Ho6FeBi2 (P-62m): calculated and measured properties

Volume. Calculations give 27.03 Å³/atom with r²SCAN+rVV10. In the lab it is 27.00 Å³/atom (diffraction).